Computed values

HfZr₂N₃ [I4/mmm], N-site C (C_N) (next to 4 Hf and 2 Zr), 16.7% C; r2SCAN meta-GGA; a: 3.240 Å; lattice parameter c: 13.76 Å; average nearest-neighbor distance at the 6-coordinate dopant site: 2.291 Å; relative change in volume per atom: 1.200 %
theta-Al₂Cu; DFT (PBEsol); a: 6.031 Å; lattice parameter c: 4.800 Å; volumetric mass density: 4.471 g/cm³; nearest-neighbor distance averaged over all atoms: 2.512 Å; min. internuclear distance: 2.400 Å [experiment: a = 6.06, c = 4.87 Å (θ), density = 4.36 g/cm³ (θ)]
half-Heusler ZrCoBi, Co-site Fe (Fe_Co), 6.25% Fe; DFT (PBEsol); a: 6.142 Å; average nearest-neighbor distance at the 8-coordinate dopant site: 2.651 Å; relative change in volume per atom: 0.113 %
Ni3Sb [Pmmn]; DFT (PBEsol); a: 4.223 Å; unit-cell edge length b: 5.254 Å; lattice parameter c: 4.476 Å; volumetric mass density: 9.961 g/cm³; nearest-neighbor distance averaged over all atoms: 2.550 Å; min. internuclear distance: 2.543 Å [experiment: a = 4.301, b = 5.35, c = 4.526 Å (diffraction, on the paper's own axes)]
InGaAlAs₃ [P3m1], Al-site Zn (Zn_Al), 11.1% Zn; DFT (PBE); a: 4.153 Å; lattice parameter c: 10.24 Å; average nearest-neighbor distance at the 4-coordinate dopant site: 2.499 Å; relative change in volume per atom: -0.376 %
PtPd₂NiSi₂ [P4̄m2], Pt-site Al (Al_Pt), 1 in 4; DFT (PBEsol); a: 3.908 Å; lattice parameter c: 5.714 Å; average nearest-neighbor distance at the 10-coordinate dopant site: 2.652 Å; relative change in volume per atom: 0.707 %
TaGe₂ [P6₂22]; DFT (PBEsol); a: 4.944 Å; lattice parameter c: 6.739 Å [experiment: a = 4.95, c = 6.74 Å (hexagonal)]
tetragonal PbTiO₃ [P4mm], Pb-site Ag (Ag_Pb), 16.7% Ag; DFT (PBE); a: 3.807 Å; lattice parameter c: 4.790 Å; average nearest-neighbor distance at the 4-coordinate dopant site: 2.594 Å; relative change in volume per atom: -1.216 %
PbSnSTe [R3m], Pb-site Ga (Ga_Pb), 14.3% Ga; DFT (PBE); a: 4.357 Å; lattice parameter c: 21.45 Å; average nearest-neighbor distance at the 6-coordinate dopant site: 3.103 Å; relative change in volume per atom: -1.613 %
beta-Mg₂Si, Si-site Ge (Ge_Si), 1 in 8; r2SCAN meta-GGA; a: 6.331 Å; average nearest-neighbor distance at the 8-coordinate dopant site: 2.746 Å; relative change in volume per atom: 0.136 %
ZrTiN₂ [Pmmn]; DFT (PBE); a: 3.130 Å; unit-cell edge length b: 4.455 Å; lattice parameter c: 6.265 Å
ScInN2 [P4/mmm]; DFT (PBEsol); a: 3.217 Å; lattice parameter c: 4.602 Å
B3 AlAs; r2SCAN meta-GGA; a: 5.683 Å; volumetric mass density: 3.688 g/cm³; nearest-neighbor distance averaged over all atoms: 2.461 Å; min. internuclear distance: 2.461 Å [experiment: a = 5.661 Å (zincblende, 298 K), density = 3.76 g/cm³ (cubic, 300 K)]
RuSbAs [Pmn2₁], Ru-site Mn (Mn_Ru), under -1% of biaxial strain in the (010) plane (on the ordered crystal's own axes), 25% Mn; DFT (PBE); a: 3.092 Å; unit-cell edge length b: 6.512 Å; lattice parameter c: 5.693 Å; average nearest-neighbor distance at the 6-coordinate dopant site: 2.551 Å; relative change in volume per atom: -0.251 %
ZnAl₂P₂I₂, 2D sheet; DFT (PBE); a: 7.786 Å; unit-cell edge length b: 8.229 Å; nearest-neighbor distance averaged over all atoms: 2.422 Å; thickness d from the bottommost to the topmost atom: 3.340 Å; mean bond length at the Al site for 2-fold coordination: 2.345 Å
tetragonal WSi2 [I4/mmm], Cr substituting for W, 1 in 9; DFT (PBEsol); a: 3.191 Å; lattice parameter c: 7.787 Å; average nearest-neighbor distance at the 10-coordinate dopant site: 2.567 Å; relative change in volume per atom: -1.214 %